{"formula": "GeSn5N8", "sg": "Pm", "xc": "GGA-PBE", "mean distance from the Sn site to its 4 nearest neighbours [Å]": 2.055}
{"formula": "HgCdSe₂ (mercury cadmium selenide)", "sg": "P3m1, No. 156", "case": "on the lattice of HgMgSe2", "xc": "GGA-PBEsol", "lowest optical phonon at the zone centre (negative if imaginary) [cm⁻¹]": 18.44}
{"formula": "Co₃Ni₄Cu intermetallic", "sg": "P3m1, No. 156", "case": "-3% biaxial strain in the (10-10) plane", "xc": "GGA-PBEsol", "density of states within about 0.2 eV of the Fermi level [states/eV per atom]": 1.111, "spin polarisation near the Fermi level [%]": -70.84, "largest spin moment on one atom [μB]": 1.647, "energy relative to the unstrained cell [meV/atom]": 25.54, "mean in-plane stress, positive in tension [GPa]": -13.28}
{"formula": "La2ScTaO7", "sg": "Cmmm", "case": "on the lattice of La2LuTaO7", "xc": "RPBE", "mean electron effective mass [m_e]": 2.14}
{"formula": "Mg₃ZnO₄ (magnesium zinc oxide)", "sg": "Cmmm, No. 65", "case": "+2.4% biaxial strain in the (001) plane", "xc": "GGA-PBE", "lowest optical phonon at the zone centre (negative if imaginary) [cm⁻¹]": 132.2, "mean electronic relative permittivity": 3.759}
{"formula": "Ca3MgF8", "sg": "Cmmm", "case": "-2% biaxial strain in the (010) plane", "xc": "GGA-PBE", "energy relative to the unstrained cell [meV/atom]": 7.219, "mean in-plane stress, positive in tension [GPa]": -4.052}
{"formula": "TaGe2Sb", "sg": "R3m", "xc": "GGA-PBE", "formation energy [eV/atom]": 0.25}
{"formula": "Cu₂GaAlO₄ (copper gallium aluminum oxide)", "sg": "Pnnm, No. 58", "case": "-1.5% biaxial strain in the (001) plane", "xc": "GGA-PBEsol", "lattice constant a [Å]": 4.979, "lattice constant b [Å]": 11.18, "lattice constant c [Å]": 2.942, "density [g/cm³]": 5.834, "mean distance to the nearest neighbour [Å]": 1.850, "shortest distance from Ga to its first shell of neighbours [Å]": 1.966}
{"formula": "Li3Fe3NbO8", "sg": "R-3m", "case": "-1.5% uniaxial strain along [0001]", "xc": "GGA-PBE", "lattice constant a [Å]": 6.042, "lattice constant c [Å]": 14.69, "density [g/cm³]": 4.391, "mean distance to the nearest neighbour [Å]": 2.051, "shortest distance from Nb to its first shell of neighbours [Å]": 1.994, "longest distance from Nb to its first shell of neighbours [Å]": 1.994}
{"formula": "InLuSi₂O₇", "sg": "C2, No. 5", "xc": "GGA-PBE", "mean distance from the In site to its 6 nearest neighbours [Å]": 2.207}
{"formula": "hafnium titanate", "sg": "P2₁/m, No. 11", "experiment": "HfTiO4 (orthorhombic alpha-PbO2 type, disordered, Pbcn): formation enthalpy -2034 kJ/mol (powder, 298 K, oxide-melt solution calorimetry with tabulated oxide enthalpies)", "xc": "GGA-PBE", "formation energy [eV/atom]": -3.25}
{"formula": "Na3LiZn2S4", "sg": "Imm2", "case": "+0.8% uniaxial strain along [100]", "xc": "MACE-MPA-0 (machine-learned potential)", "energy relative to the unstrained cell [meV/atom]": 0.300, "uniaxial stress, positive in tension [GPa]": 0.563}
{"formula": "MnFePt6", "sg": "P4/mmm", "xc": "GGA-PBE", "formation energy [eV/atom]": -0.28}
{"formula": "Li₃CuF₆ (lithium copper fluoride)", "sg": "P2₁/c, No. 14", "xc": "SevenNet-0 (machine-learned potential)", "formation energy [eV/atom]": -2.29}
{"formula": "GeSi5N8", "sg": "Pm", "case": "-1% biaxial strain in the (010) plane", "xc": "r²SCAN", "longest distance from Si to its first shell of neighbours [Å]": 1.749, "strain normal to the (010) plane [%]": 0.423}
{"formula": "orthorhombic NiGe", "sg": "Pnma", "experiment": "volume 13.40 Å³/atom (diffraction)", "xc": "PET-OMAD-S (machine-learned potential)", "volume [Å³/atom]": 13.1}
{"formula": "HfVTi₂Si₄ (hafnium vanadium titanium silicide)", "sg": "Pmm2, No. 25", "xc": "PET-OMat-S (machine-learned potential)", "remark": "without LO-TO splitting", "highest zone-center phonon frequency [cm-1]": 402}
{"formula": "wurtzite GaN", "sg": "P63mc", "case": "-1.5% uniaxial strain along [0001]", "xc": "PBE+D3(BJ)", "energy relative to the unstrained cell [meV/atom]": 2.777, "uniaxial stress, positive in tension [GPa]": -5.034}
{"formula": "GeCo", "sg": "Pm3̄m, No. 221", "case": "spins alternating (111) planes", "experiment": "GeCo (P213): band gap 0 eV (metallic, no gap)", "xc": "GGA-PBE", "calculated band gap [eV]": 0.00}
{"formula": "TiBiFe2O6", "sg": "R3", "xc": "GGA-PBEsol", "net magnetic moment [μB/atom]": 0.02}
{"formula": "TiMoC₂ (titanium molybdenum carbide)", "sg": "R3̄m, No. 166", "case": "on the lattice of VMoC2", "xc": "RPBE", "density of states within about 0.2 eV of the Fermi level [states/eV per atom]": 0.309, "mean Fermi velocity [10⁵ m/s]": 5.635}
{"formula": "Hg2ZnTe3", "sg": "C2", "case": "+1% uniaxial strain along [100]", "xc": "GGA-PBE", "energy relative to the unstrained cell [meV/atom]": 0.284, "uniaxial stress, positive in tension [GPa]": 0.288}
{"formula": "SrCo2As2", "sg": "I4/mmm", "xc": "r²SCAN", "net magnetic moment [μB/atom]": 0.29}
{"formula": "Pb2HfZrO6", "sg": "R3m", "case": "+0.5% uniaxial strain along [11-20]", "xc": "GGA-PBE", "remark": "doubtful", "hole mass (harmonic mean over directions) [m_e]": 0.749}
{"formula": "HfNiSi₂ (hafnium nickel silicide)", "sg": "Pmn2₁, No. 31", "case": "+2.25% biaxial strain in the (001) plane", "xc": "GGA-PBEsol", "volume [Å³/atom]": 14.2}
{"formula": "cubic perovskite yttrium orthoaluminate", "sg": "Pm3̄m, No. 221", "case": "at 7.5 GPa", "experiment": "YAlO3 (perovskite, Pnma) at ambient pressure: density 5.35 g/cm³ (from unit-cell volume)", "xc": "r²SCAN", "lattice constant a [Å]": 3.643, "density [g/cm³]": 5.630, "mean distance to the nearest neighbour [Å]": 1.972, "shortest distance from Y to its first shell of neighbours [Å]": 2.576, "longest distance from Y to its first shell of neighbours [Å]": 2.576, "change in volume [%]": -3.087}
{"formula": "half-Heusler BiNiLu", "experiment": "a = 6.34 Å (half-Heusler (MgAgAs type), single crystal, X-ray diffraction)", "xc": "GGA-PBE", "density [g/cm³]": 11.11, "mean distance to the nearest neighbour [Å]": 2.780, "lattice constant a [Å]": 6.420, "mean distance from the Lu site to its 4 nearest neighbours [Å]": 2.780}
{"formula": "tungsten disulphide", "case": "nanosheet, +4.8% biaxial strain in its plane", "xc": "GGA-PBE", "energy relative to the unstrained cell [meV/atom]": 67.47, "mean in-plane stress, positive in tension [N/m]": 7.013}
{"formula": "Ca₄Cr₆CoO₁₆ (calcium chromium cobalt oxide)", "sg": "I4̄m2, No. 119", "xc": "PBE+U", "largest spin moment on one atom [μB]": 3.520}
{"formula": "cubic BaZrO3", "sg": "Pm-3m", "case": "at 1.5 GPa", "experiment": "BaZrO3 (Pm-3m) at ambient pressure: volume 14.73 Å³/atom (diffraction)", "xc": "rigid-ion Morse (force field)", "volume [Å³/atom]": 14.7}
{"formula": "TiCrCN", "sg": "Cm, No. 8", "case": "at 1.5 GPa", "xc": "GGA-PBEsol", "net magnetic moment [μB/atom]": 0.00}
{"formula": "tungsten triselenide", "sg": "Cmcm, No. 63", "xc": "LDA", "formation energy [eV/atom]": 0.30}